Calculated properties

When K₄TiO₄ (P1̄) is calculated with AM05, the energy of formation is -2.2 eV/atom.

We ran MACE-MPA-0+D3(BJ) (machine-learned potential) on Sr3ZrTi2O9 (P-3m1) and found that its energy of formation is -3.4 eV/atom.

We ran GGA-PBEsol on Ba₃AlAs₃ (Cmce) and found that its energy of formation is -1.1 eV/atom.

When Mg₃CdZn₂S₆ (C2) is calculated with GGA-PBEsol, the energy of formation is -1.1 eV/atom.

We ran DFT-LDA on a two-dimensional structure of Hf₃TiS₈ (P2/m) (1L) (remark: doubtful: it includes the strain energy of another functional's geometry) and found that its energy of formation is -1.7 eV/atom.

We ran GGA-PBE on Pt₂Ni₂Cd₃Sn₃ (Pm) and found that its energy of formation is -0.2 eV/atom.

When Sr₄Sn₂BiSbP₄ (I4mm) is calculated with revPBE, the energy of formation is -0.7 eV/atom.

When ZrTiSi₂ (P2₁/m) is calculated with DFT-LDA, the energy of formation is -0.9 eV/atom.

When Sn₂S₃Se (P2₁/m) is calculated with DFT-LDA (remark: doubtful: it includes the strain energy of another functional's geometry), the energy of formation is -0.5 eV/atom.

We ran r²SCAN on LiHg₃ (P6₃/mmc) and found that its energy of formation is -0.2 eV/atom. Experiment gives it a formation enthalpy of -110 kJ/mol, or -0.29 eV per atom (give or take 0.022, at 291 K).

We ran revPBE on BaFe₂PAs (I4mm) (remark: doubtful: it includes the strain energy of another functional's geometry) and found that its energy of formation is -0.6 eV/atom.

When Zn4TeSSe2 (Pm) is calculated with r²SCAN (remark: doubtful: it includes the strain energy of another functional's geometry), the energy of formation is -0.8 eV/atom.

When monoclinic AlGaO3 (C2/m) is calculated with MACE-MPA-0 (machine-learned potential), the energy of formation is -2.6 eV/atom.

We ran rVV10 on MgSn2GeO4 (Pm) and found that its energy of formation is -1.6 eV/atom.

When WMoSi₄ (C2/m) is calculated with GGA-PBE, the energy of formation is -0.4 eV/atom.

When TiCo2Al2 (I4mm) is calculated with MACE-MPA-0 (machine-learned potential), the energy of formation is -0.5 eV/atom.

We ran GGA-PBE on α-NiS and found that its energy of formation is -0.3 eV/atom. Experimentally, it has a formation enthalpy of -92.8 kJ/mol, or -0.481 eV/atom (NiAs type, 298 K).

When K₂Ag₄S₃ (C2/m) is calculated with rSCAN (remark: doubtful: it includes the strain energy of another functional's geometry), the energy of formation is -0.6 eV/atom.

We ran SevenNet-l3i5 (machine-learned potential) on TaNb2Si9C12 (P31m) and found that its energy of formation is -0.1 eV/atom.

When YBi₃Cl₁₂ (Im3̄m) is calculated with GGA-PBE (remark: doubtful: it includes the strain energy of another functional's geometry), the energy of formation is -1.3 eV/atom.

We ran PBE+D3(BJ) on Hf₄TiS₁₀ (C2/m) and found that its energy of formation is -1.6 eV/atom.

We ran GGA-PBE on ReSTe (F4̄3m) and found that its energy of formation is -0.4 eV/atom.

When a two-dimensional structure of β-MoTe₂ (1L) is calculated with MACE-MPA-0 (machine-learned potential) (remark: doubtful: it includes the strain energy of another functional's geometry), the energy of formation is -0.3 eV/atom.

When Zr₂TiSnN₄Cl₄ (Fmm2) is calculated with DFT-LDA, the energy of formation is -1.6 eV/atom.